First-principles data

Within r2SCAN, ordered In₀.₅Al₀.₅P₀.₂₅As₀.₇₅ (Pmm2, orthorhombic) is found to have a computed widest band gap in the vicinity of the Fermi level of 1.399 eV and a computed energy gap between occupied and unoccupied states of 1.399 eV.
Within HSE06, Rb₃K₂AgSb₂ (R3̄m, rhombohedral) is found to have a computed widest band gap in the vicinity of the Fermi level of 1.401 eV and a computed energy gap between occupied and unoccupied states of 1.401 eV.
Cl substituting for O (ClO) (next to 2 Sc) in La₃ScO₆ (Amm2, orthorhombic) (1 in 18) was studied in DSH (remark: doubtful: the k-mesh, or the interpolation on it, may be too coarse), where its computed widest band gap in the vicinity of the Fermi level equals 4.851 eV and its computed energy gap between occupied and unoccupied states equals 1.258 eV.
Within DD-RSH-CAM, Ga substituting for Te (GaTe) in alpha-tellurium(IV) oxide (P4₁2₁2, tetragonal) (1 in 8) (remark: doubtful: a hybrid seldom loses a moment, so this one has probably kept a false state from its start) is found to have a computed widest band gap in the vicinity of the Fermi level of 3.901 eV, a computed energy gap between occupied and unoccupied states of 0.000 eV, a total spin magnetic moment of the cell of 0.000 μB and a maximum site-projected spin moment of 0.000 μB. In experiments on undoped TeO2 (α, P41212), the optical gap is 3.75 eV.
A neutral missing Ba atom (VBa) (6-fold site) in Ba₄N₂HBr (R3̄m, rhombohedral) (32-atom cell) was studied in r²SCAN+D3(BJ)-ATM, where its computed widest band gap in the vicinity of the Fermi level equals 1.083 eV and its computed energy gap between occupied and unoccupied states equals 0.163 eV.
Within HSE12, ordered In₀.₇₅Ga₀.₂₅As₀.₅Sb₀.₅ (Pmm2, orthorhombic) is found to have a computed widest band gap in the vicinity of the Fermi level of 0.374 eV and a computed energy gap between occupied and unoccupied states of 0.374 eV.
Within HISS, HfSnS₂Se₂ (C2/m, monoclinic) is found to have a computed widest band gap in the vicinity of the Fermi level of 1.710 eV and a computed energy gap between occupied and unoccupied states of 1.710 eV.
S substituting for Te (STe) in AgAl₃As₂Te₂ (P4̄m2, tetragonal) (1 in 8) was studied in HSE06, where its computed widest band gap in the vicinity of the Fermi level equals 1.473 eV and its computed energy gap between occupied and unoccupied states equals 1.473 eV.
Neutral interstitial H (Hᵢ) in ordered Mg₀.₅Hg₀.₅Te (P4̄m2, tetragonal) (32-atom cell) was studied in HSE06, where its computed widest band gap in the vicinity of the Fermi level equals 1.289 eV and its computed energy gap between occupied and unoccupied states equals 0.000 eV.
Within r2SCAN, CaIrO3-type magnesium metagermanate is found to have a computed widest band gap in the vicinity of the Fermi level of 3.611 eV and a computed energy gap between occupied and unoccupied states of 3.611 eV. Measurements on MgGeO3 (Pbca) find an optical gap of 5.68 eV (polycrystal, 295 K, diffuse reflectance).
Cl substituting for S (ClS) (next to 1 Li) in Li₂ThTl₂S₄ (C2/m, monoclinic) (1 in 16) was studied in GAM, where its computed widest band gap in the vicinity of the Fermi level equals 2.208 eV and its computed energy gap between occupied and unoccupied states equals 0.000 eV.
Within r²SCAN+rVV10, a neutral He interstitial in CaAlSiN3 (P21) (36-atom cell) is found to have a computed widest band gap in the vicinity of the Fermi level of 3.851 eV and a computed energy gap between occupied and unoccupied states of 3.851 eV. As measured, undoped CaAlSiN3 (alloy, Cmc21) has a band gap of 5.0 eV.
A neutral missing O atom (VO) (site 2 of 4) in ordered Sr₀.₅Ca₀.₅UO₄ (P2/m, monoclinic) (24-atom cell) was studied in B3PW91 (remark: doubtful), where its computed widest band gap in the vicinity of the Fermi level equals 1.423 eV and its computed energy gap between occupied and unoccupied states equals 1.423 eV.
Within DD-r²SCANH, a neutral missing Se atom (VSe) (site 2 of 3) in ordered CdS₀.₄Se₀.₆ (Cm, monoclinic) (30-atom cell) is found to have a computed widest band gap in the vicinity of the Fermi level of 1.936 eV and a computed energy gap between occupied and unoccupied states of 1.936 eV.
A neutral missing O atom (VO) (site 5 of 5) in Mg₂AsPO₇ (Cm, monoclinic) (55-atom cell) was studied in r2SCAN, where its computed widest band gap in the vicinity of the Fermi level equals 4.289 eV and its computed energy gap between occupied and unoccupied states equals 4.289 eV.
Within HISS, neutral interstitial O (Oᵢ) in SnSTe (C2, monoclinic) (36-atom cell) is found to have a computed widest band gap in the vicinity of the Fermi level of 2.092 eV and a computed energy gap between occupied and unoccupied states of 2.092 eV.